Simulation summary

r²SCAN+rVV10 run on cubic Mn₃As₂ (space group No. 224) finished: site magnetic moment (max.) = 3.96 μ_B, magnetization = 0.00 T, energy by which FM order is favored over the best competing order = -363 meV per magnetic atom [experiment: Mn3As2 (C2/m): ordered moment = 4.48 μB (for Mn, give or take 0.13, the largest of four Mn sites, at 3 K, by neutron diffraction, on a powder), saturation moment per atom = 0.1938 μB (magnetometry)]